First-principles data

DFT-LDA run on BaZrN2 (P4/nmm, tetragonal) finished: computed smallest direct gap = 0.884 eV; vs experimental value: smallest direct gap = 1.99 eV (298 K, diffuse reflectance)
DFT (PBEsol) run on scandium phosphate (Cmmm, orthorhombic) finished: mean electron mass = 0.52 m_e
hybrid DFT (HSE06) run on Hf3TaC4 (P4/mmm, tetragonal) finished: computed band gap = 0.00 eV
hybrid DFT (HSE06) run on RbC (Immm) finished: density = 2.643 g/cm³, mean distance to the nearest neighbour = 2.213 Å, lattice constant a = 5.040 Å, lattice constant b = 6.284 Å, lattice constant c = 7.732 Å, mean distance from the Rb site to its 6 nearest neighbours = 3.216 Å
DFT (PBEsol) run on Ta3Al5 (Pmmm, orthorhombic) finished: elastic Debye temperature = 391.4 K
DFT (PBEsol) run on Ba2Cu2Cd2S5 (C2/m, monoclinic), +1% uniaxial strain along [001] (remark: without LO-TO splitting) finished: top optical phonon = 296 cm-1
DFT (r2SCAN) run on MgNi3S4 (P-43m) finished: density = 3.978 g/cm³, mean distance to the nearest neighbour = 2.273 Å, lattice constant a = 5.157 Å, mean distance from the Mg site to its 4 nearest neighbours = 2.325 Å
AM05 run on NbAl (Pnma, orthorhombic) finished: density of states within about 0.4 eV of the Fermi level = 0.581 states/eV per atom
DFT (PBEsol) run on GaAl3Sb3As (Pmm2, orthorhombic) finished: computed band gap = 0.51 eV
DFT (PBEsol) run on HfZrO4 (I-4m2), +1.5% biaxial strain in the (001) plane finished: energy relative to the unstrained cell = 5.235 meV/atom, mean in-plane stress, positive in tension = 4.156 GPa
DFT (r2SCAN) run on ScMnAsO (P4/nmm, tetragonal), +0.5% biaxial strain in the (001) plane finished: volume = 15.5 Å³/atom
MACE-MPA-0 (machine-learned potential) run on In2H2O2SeS (Pm, monoclinic) finished: volume = 17.0 Å³/atom